Simulation summary

monoclinic Li6O2(O2) [#12] was studied in r2SCAN, where its calculated direct band gap equals 4.55 eV.

Within HSE06, triclinic LiAl(CO3)2·10H2O [#2] is found to have a calculated direct band gap of 7.04 eV.

Within HSE06, rhombohedral Cd3IrO6 [#148] is found to have a calculated direct band gap of 1.65 eV.

Within r2SCAN, Fe2GaAl5 [Cmmm] (no spin) is found to have a calculated direct band gap of 0.81 eV.

Within HSE06, trigonal NiCoMnMo4B7N7Se2S6Cl6 [#147] is found to have a calculated direct band gap of 1.84 eV.

Within r²SCAN+rVV10, monoclinic Y2ZrGeTe6 [#3] is found to have a calculated direct band gap of 0.80 eV.

Within r2SCAN, triclinic BaAl2O3(TeO3) [#2] is found to have a calculated direct band gap of 2.88 eV.

NaSrRuSiO6 [F-43m] was studied in HSE06, where its calculated direct band gap equals 2.18 eV, its volumetric mass density equals 5.43 g cm⁻³ and its signed distance to the hull of all other phases (positive above) equals 192 meV atom⁻¹.

Within r²SCAN+rVV10, orthorhombic BiRuF7 [#19] is found to have a calculated direct band gap of 0.69 eV.

triclinic Rb10MnGa3Al6O20(OH)4 [#1] was studied in HSE06, where its calculated direct band gap equals 1.62 eV and its calculated band gap in the presence of spin-orbit coupling equals 1.60 eV.

orthorhombic Rb2CuVO4 [#62] was studied in r2SCAN, where its calculated direct band gap equals 2.47 eV.

Ba2PtSiO6 [R-3m] was studied in r2SCAN, where its calculated direct band gap equals 1.46 eV.

rhombohedral ordered Cd0.75Zn0.25O [#166] was studied in HSE06, where its calculated direct band gap equals 1.22 eV. Experiment gives Cd0.75Zn0.25O (alloy, Fm-3m) an optical gap of 2.8 eV.

Cs4WS5 [P21/m] was studied in HSE06, where its calculated direct band gap equals 1.40 eV and its calculated band gap in the presence of spin-orbit coupling equals 1.31 eV.

tetragonal LaTiVO6 [#99] was studied in r2SCAN, where its calculated direct band gap equals 0.59 eV.

Within HSE06, triclinic ordered Hf4.5Zr2.5GeO16 [#1] is found to have a calculated direct band gap of 5.32 eV, a volumetric mass density of 8.11 g cm⁻³ and a signed distance to the hull of all other phases (positive above) of 36 meV atom⁻¹.

Within HSE06, hexagonal ordered Rb0.5K0.5S [#189] is found to have a calculated direct band gap of 2.83 eV and a calculated band gap in the presence of spin-orbit coupling of 2.63 eV.

Within HSE06, triclinic MgAl2TeSe3 [#1] is found to have a calculated direct band gap of 3.25 eV.

Within HSE06, hexagonal BaFe2O4 (barium monoferrite) [#182] is found to have a calculated direct band gap of 4.83 eV, a volumetric mass density of 4.55 g cm⁻³ and a signed distance to the hull of all other phases (positive above) of 17 meV atom⁻¹. In experiments on BaFe2O4 (hexagonal, P63/mmc), the density is 4.78 g/cm³ (298 K, X-ray).

Be3Al2C3 [R-3m] was studied in HSE06, where its calculated direct band gap equals 2.78 eV.

tetragonal AuInTe2 [#135] was studied in HSE06, where its calculated direct band gap equals 0.26 eV.

LiBSe2O8 [P-4] was studied in HSE06, where its calculated direct band gap equals 6.13 eV.

tetragonal CuMgMnGaO4 [#82] was studied in HSEsol, where its calculated direct band gap equals 1.17 eV, its volumetric mass density equals 4.84 g cm⁻³ and its signed distance to the hull of all other phases (positive above) equals 158 meV atom⁻¹.

tetragonal Y2Fe2O5F2 [#141] was studied in HSE06, where its calculated direct band gap equals 2.39 eV.

tetragonal Sr2N2S [#141] was studied in HSE06, where its calculated direct band gap equals 1.81 eV.

Within HSE06, triclinic SbI2Cl [#1] is found to have a calculated direct band gap of 3.09 eV.

Li3Tc4ON7 [Cmc21] (no spin) was studied in r²SCANh, where its calculated direct band gap equals 1.72 eV and its volumetric mass density equals 6.10 g cm⁻³.

ZrTa2O6 [P21/c] was studied in HSE06, where its calculated direct band gap equals 1.24 eV, its volumetric mass density equals 8.50 g cm⁻³ and its signed distance to the hull of all other phases (positive above) equals 50 meV atom⁻¹.

tetragonal Cs10Sn4Te3 [#121] was studied in HSE06, where its calculated direct band gap equals 1.84 eV.

rhombohedral LuCuTe2 [#166] was studied in HSE06, where its calculated direct band gap equals 2.11 eV.

orthorhombic Mn2VS3 [#57] was studied in r²SCAN+rVV10, where its calculated direct band gap equals 1.21 eV.

orthorhombic Cs2RuO4 (cesium ruthenate) [#62] was studied in HSE06, where its calculated direct band gap equals 2.70 eV.